r2SCAN run on orthorhombic K2CuBi (space group Cmcm) finished: formation energy from the elements = -0.3 eV per atom
r²SCAN+U run on LiCo2O3 (space group C2/m) finished: formation energy from the elements = -1.5 eV per atom
r²SCAN+U run on HgF3 (space group Ibam) finished: formation energy from the elements = -1.3 eV per atom
r2SCAN run on Sc5Cl8 (space group C2/m) finished: formation energy from the elements = -2.1 eV per atom
r²SCAN+U run on CrWF6 (space group I4/m) finished: formation energy from the elements = -2.8 eV per atom
r2SCAN run on orthorhombic SrU2O6 (space group Immm) finished: formation energy from the elements = -3.5 eV per atom
r2SCAN run on monoclinic Na2CaO2 (space group Cc) finished: formation energy from the elements = -2.0 eV per atom
r²SCAN+rVV10 run on RbTaTe3 (space group P63/mmc) finished: formation energy from the elements = -0.7 eV per atom
PBE run on hexagonal Li3Mg2Sn (space group P63/mmc) finished: formation energy from the elements = -0.2 eV per atom
r2SCAN run on monoclinic SrCdSnO4 (space group P21/c) finished: formation energy from the elements = -2.1 eV per atom
PBE run on tetragonal MgF2 (magnesium fluoride) (space group P-4m2) finished: formation energy from the elements = -3.4 eV per atom [experiment: MgF2 (P42/mnm): formation enthalpy -263.5 kcal/mol (single crystal, 298 K)]
PBE run on CoSn-type RhPb finished: formation energy from the elements = -0.1 eV per atom [experiment: formation enthalpy -33 kJ/mol, or -0.171 eV/atom (high-temperature direct synthesis calorimetry)]
PBE run on rhombohedral RbPF6 (rubidium hexafluorophosphate) (space group R-3) finished: formation energy from the elements = -2.8 eV per atom
r2SCAN run on RuPtAl2 (space group P4/mmm) finished: formation energy from the elements = -1.0 eV per atom
r²SCAN+U run on cubic Cs2RbCoF6 (space group Fm-3m) finished: formation energy from the elements = -2.8 eV per atom
r2SCAN run on monoclinic Mn2O3 (manganese(III) oxide) (space group P21/c) finished: formation energy from the elements = -2.0 eV per atom [experiment: Mn2O3 (Mn2O3 type, Ia-3): formation enthalpy -232.1 kcal/mol (298 K)]
r2SCAN run on tetragonal FeAl (iron monoaluminide) (space group P4/mmm) finished: formation energy from the elements = -0.2 eV per atom [experiment: FeAl (B2, Pm-3m): formation enthalpy -50 kJ/mol]
r2SCAN run on GdMnRuH6 (space group F-43m) finished: formation energy from the elements = -0.4 eV per atom
r2SCAN run on rhombohedral Na3Sb5O13 (space group R3m) finished: formation energy from the elements = -1.7 eV per atom
r2SCAN run on monoclinic Na3LaAl2P4 (space group P2/c) finished: formation energy from the elements = -0.9 eV per atom
r2SCAN run on orthorhombic Ti3Mo2S2 (space group Imm2) finished: formation energy from the elements = -0.9 eV per atom
PBE run on BaZnOS (space group Cmcm) finished: formation energy from the elements = -1.8 eV per atom
r2SCAN run on K3NaCaAs2 (space group P-4m2) finished: formation energy from the elements = -0.5 eV per atom
HSEsol run on tetragonal KCu2P (space group P4/nmm) finished: formation energy from the elements = -0.3 eV per atom